Simulation summary

LiGdSe2 (R-3m) by PET-OMat-S+D3(BJ) (machine-learned potential) => volume 22.5 Å³/atom
In2NSb (R3m) by PBE => volume 25.5 Å³/atom
PtAg2H2 (C2/m) by LDA => volume 11.1 Å³/atom
ordered In0.5Al0.25Ga0.25N (Pm) by LDA => volume 12.9 Å³/atom
gupeiite (triiron silicide) by SevenNet-l3i5 (machine-learned potential) => volume 11.0 Å³/atom [expt.: volume 11.24 Å³/atom (diffraction)]
LuCuAuIn (F-43m) by PET-OMat-S (machine-learned potential) => volume 19.1 Å³/atom
ordered Ge0.25Si0.75 (P2/m) by MACE-MPA-0 (machine-learned potential) => volume 21.2 Å³/atom
manganese metal (Fm-3m) by PET-OMat-S (machine-learned potential) => volume 11.2 Å³/atom [expt.: Mn (I-43m): volume 12.21 Å³/atom (298 K, diffraction)]